Computed values

We ran LDA on platinum digermanide (PtGe₂) (space group Pnnm) (+2% biaxial strain in the (001) plane) and found that its density of states N(E) averaged over approximately EF ± 0.2 eV is 0.382 states/eV per atom.

When TiSeN₂S (space group I4̄m2) (on the lattice of HfSeN2S) is calculated with r²SCAN, the calculated band gap is 0.00 eV.

We ran GFN1-xTB (tight binding) on ordered PbS₀.₂Se₀.₂Te₀.₆ (space group I4mm) (remark: without LO-TO splitting) and found that its maximum zone-center phonon frequency (no LO-TO splitting) is 266 1/cm.

We ran r²SCAN on a 2D slab of platinum(IV) selenide (PtSe₂) (-0.5% uniaxial strain in its plane, at right angles to a shortest lattice vector) (remark: doubtful) and found that its average electron effective mass is 0.31 m0.

When GeTi2O6 (space group C2) is calculated with rigid-ion Morse (force field) (remark: doubtful), the average volume per atom is 18.5 A^3/atom.

When ordered Zr₀.₅Ti₀.₅NI (space group Pmm2) is calculated with PET-OMAD-S+D3(BJ) (machine-learned potential), the average volume per atom is 20.7 A^3/atom.

In experiments on unstrained W0.5Mo0.5S2 (alloy, P63/mmc), the smallest direct gap is 1.85 eV (photoluminescence). We ran GFN1-xTB (tight binding) on ordered W₀.₅Mo₀.₅S₂ (space group R3m) (+1.5% uniaxial strain along [1-100], other dimensions held) (remark: doubtful: it relaxed to a cell whose proportions differ from the given one's by over 8%) and found that its calculated smallest direct gap is 1.096 eV.

When TaMo5 (space group P2/m) is calculated with LDA, the density ρ is 11.84 g cm⁻³, the average nearest-neighbor distance is 2.689 angstrom, the a is 2.720 angstrom, the lattice parameter b is 4.428 angstrom, the unit cell dimension c is 7.694 angstrom and the conventional unit cell angle β is 90.08 °.

When aluminium hydride (AlH₃) (space group R3̄c) is calculated with PET-OMAD-S (machine-learned potential), the frequency of the lowest Γ-point optical mode (negative values denote imaginary frequencies) is 272.3 1/cm.

Experiment gives GaP (F-43m) a volume of 20.24 Å³/atom (diffraction). We ran rVV10 on gallium(III) phosphide (GaP) (space group P6₃/mmc) and found that its average volume per atom is 25.3 A^3/atom.

We ran r²SCAN on In4O4TeSe (space group Cmmm) and found that its average volume per atom is 17.0 A^3/atom.

In experiments on GaSb (F-43m), the shear modulus is 34 GPa (polycrystal, 298 K), the Young's modulus is 85 GPa (polycrystal, 298 K), the C11 is 88.5 GPa (single crystal, 298 K, adiabatic), the C12 is 40.33 GPa (single crystal, 293 K, ultrasonic), the C44 is 43.2 GPa (300 K) and the Poisson's ratio is 0.248 (isotropic average of measured elastic constants). When gallium(III) antimonide (GaSb) is calculated with PBE, the Hill shear modulus is 28.54 GPa, the Young's modulus (Voigt–Reuss–Hill average) is 70.88 GPa, the elastic stiffness c11 is 72.85 GPa, the elastic stiffness c12 is 32.17 GPa, the elastic stiffness c44 is 35.81 GPa and the ν_VRH is 0.242.

When Al₂GaIn₃N₆ (space group Cm) (+1.2% biaxial strain in the (001) plane) is calculated with r²SCAN, the average electron effective mass is 0.16 m0.

When Ni6In2BiSb (space group Pmm2) (+0.5% biaxial strain in the (100) plane) is calculated with PBEsol, the density of states N(E) averaged over approximately EF ± 0.2 eV is 0.586 states/eV per atom, the elastic strain energy is 0.485 meV atom⁻¹ and the average of the two in-plane principal stresses (tension taken as positive) is 0.930 GPa.

We ran PBEsol on GaCr₂As (space group P2₁) (+2.25% shear strain between [100] and [010]) and found that its density of states N(E) averaged over approximately EF ± 0.2 eV is 0.927 states/eV per atom, its spin polarization near the Fermi level is 21.70 %, its largest local magnetic moment (spin contribution) is 1.234 μB, its elastic strain energy is 1.944 meV atom⁻¹ and its shear component of the stress tensor is 2.116 GPa.

When Ge₅C₃ (space group Pmm2) is calculated with GFN1-xTB (tight binding), the average volume per atom is 15.1 A^3/atom.